When LaNi5 (P6/mmm) is measured, the bulk modulus is 137.4 GPa (ultrasound). Calculations on CaCu5-type LaNi$_{5}$ with HSE06 yield a K$_{0}$ of 111 GPa.